[HSE06+D3] Ruddlesden-Popper Sr2TiO4 (space group I4/mmm): static dielectric constant = 41.6 [observed: static permittivity = 42 (polycrystal, microwave dielectric measurement)]
[r²SCAN] α-Sn (space group Fd-3m): elastic constant C33 = 66.2 GPa, elastic constant C44 = 32.5 GPa, elastic constant C66 = 32.5 GPa [observed: C44 = 36.2 GPa (gray tin, 300 K)]
[SCAN] alpha-magnesium hydride: formation energy = -0.28 eV per atom [observed: formation enthalpy = -75.3 kJ/mol (298.15 K)]
[B3LYP] calcium metavanadate (space group C2/m, #12) (remark: it relaxed far from the starting structure; of the electrons alone, at long wavelengths): refractive index = 1.82, birefringence = 0.209
[PBE+D3] Mn3Sn (space group P63/mmc): isotropic shear modulus = 60.5 GPa, isotropic Young's modulus = 157 GPa, isotropic Poisson's ratio = 0.298, elastic constant C11 = 241 GPa, elastic constant C12 = 94.1 GPa, elastic constant C13 = 59.7 GPa [observed: C13 = 18.1 GPa (hexagonal kagome, antiferromagnetic, single crystal, 300 K, resonant ultrasound spectroscopy)]
[GGA-PBE] clinopyroxene LiCrGe2O6 (space group P2_1/c, #14): elastic constant C33 = 149 GPa, elastic constant C44 = 55.2 GPa, elastic constant C66 = 62.2 GPa
[PBE+D3] L10 TiRh: net magnetic moment = 0.00 μB per atom
[optB86b-vdW] Mn2Al3Si3O11(OH)3 (space group P2_1/m, #11): spin moment of Mn = 4.16 μB
[HSE06] cubic BaF2 (space group Fm-3m): calculated band gap = 8.72 eV [observed: band gap = 11.0 eV (cubic fluorite)]
[HSE06+D3] Ba2ZnSi2O7 (space group C2/c, #15): calculated band gap = 6.07 eV
[GGA-PBEsol] wurtzite zinc sulphide: electronic permittivity = 6.02 [observed: ZnS (zincblende, F-43m): electronic permittivity = 5.07]
[MS2] YFe3 (space group R-3m, #166): spin moment of Y = 0.26 μB, spin moment of Fe = 2.47 μB [observed: ordered moment = 1.77 μB (polycrystal, for Fe, 2 K, mean over Fe sites)]
[LAK] rocksalt silver bromide, geometry optimized with r2SCAN: calculated least direct gap = 3.65 eV [observed: AgBr (phase not stated): smallest direct gap = 4.44 eV (4.2 K, exciton peak plus binding energy, optical absorption)]
[rev-vdW-DF2] Ba2GdInSe5 (space group Cmc2_1, #36): formation energy = -1.69 eV per atom
[r2SCAN0] ZnWO4 (space group P2/c), on the r2SCAN structure: calculated least direct gap = 5.49 eV
[optB86b-vdW] SrMgSnSe4 (space group Fdd2, #43): lattice constant a = 21.758 Å, lattice constant b = 21.941 Å, lattice constant c = 13.448 Å [observed: a = 21.76, b = 21.858, c = 13.406 Å (293 K, diffraction, on the paper's own axes)]